First-principles data

Ge2WN4 in P63/mmc | DFT (r2SCAN) | average volume per atom 11 Å³ per atom
GeMoO4 in C2/m | DFT (r2SCAN) | average volume per atom 10 Å³ per atom
AlTc2Sc4Si in P4/mmm | DFT (r2SCAN) | average volume per atom 17 Å³ per atom
Ta3NbMo2C2N4 in P3m1 | DFT (r2SCAN) | average volume per atom 11 Å³ per atom
HgBe2Te3 in Fdd2 | DFT (r2SCAN) | average volume per atom 26 Å³ per atom
AlCuGe2As4 in I-4 | DFT (r2SCAN) | average volume per atom 22 Å³ per atom
CuNi3FeMn4Li3Ge4 in P-43m | DFT (r2SCAN) | average volume per atom 13 Å³ per atom
CrSi12As6 in R-3 | DFT (r2SCAN) | average volume per atom 22 Å³ per atom
V5Ge3 in P63/mcm, no spin | DFT (r2SCAN) | average volume per atom 14 Å³ per atom [experimental value: V5Ge3 (P63/mcm): volume = 14.23 Å³/atom (diffraction)]
alpha-MnTe2O5 | r2SCAN+U | average volume per atom 16 Å³ per atom [experimental value: volume = 15.58 Å³/atom (diffraction)]
ReWTa2 in Fm-3m | DFT (r2SCAN) | average volume per atom 16 Å³ per atom
InAu3Ag3 in Cm | DFT (r2SCAN) | average volume per atom 18 Å³ per atom
Be3MgS4 in Pmn21 | r2SCAN+rVV10 | average volume per atom 16 Å³ per atom
SrZnBiH in P3m1 | hybrid DFT (HSE06) | average volume per atom 23 Å³ per atom
Sc6ZnN4 in I4/mmm | DFT (r2SCAN) | average volume per atom 14 Å³ per atom
CdZn(CN2)2 in I-42d | r2SCAN+rVV10 | average volume per atom 15 Å³ per atom
Zn2Mg5Se7 in P3m1 | r2SCAN+rVV10 | average volume per atom 21 Å³ per atom
Cs2HgGe4Te8 in I-42m | r2SCAN+rVV10 | average volume per atom 42 Å³ per atom
BaSbTe3 in P212121 | DFT (r2SCAN) | average volume per atom 37 Å³ per atom [experimental value: volume = 35.51 Å³/atom (diffraction)]
Al2C in R-3m | r2SCAN+D4 | average volume per atom 12 Å³ per atom
Bi4CuGeIr7Te3Se8 in R3 | DFT (r2SCAN) | average volume per atom 21 Å³ per atom
ScGeSbTe4 in Pnma | DFT (r2SCAN) | average volume per atom 33 Å³ per atom
VBeO2 in P3m1 | r2SCAN+U | average volume per atom 9 Å³ per atom
Ti2LuLiO6 in R3 | DFT (r2SCAN) | average volume per atom 11 Å³ per atom
Na2Zn3Ge3P4S4 in P-4 | hybrid DFT (HSE06) | average volume per atom 22 Å³ per atom
ZnSi3SbAs in P-3m1 | r2SCAN+rVV10 | average volume per atom 23 Å³ per atom
SnBaTl2Te4 in Ama2 | r2SCAN+rVV10 | average volume per atom 35 Å³ per atom
Sn2TeS3Cl2 in P1 | r2SCAN+rVV10 | average volume per atom 29 Å³ per atom
CaSrF in P4/nmm | DFT (r2SCAN) | average volume per atom 33 Å³ per atom
ZnCdCu2Te4 in Pmn21 | DFT (r2SCAN) | average volume per atom 28 Å³ per atom
WSrBa2O6 in R-3 | hybrid DFT (HSE06) | average volume per atom 16 Å³ per atom
MoNb2O8 in P21/c | r2SCAN+rVV10 | average volume per atom 12 Å³ per atom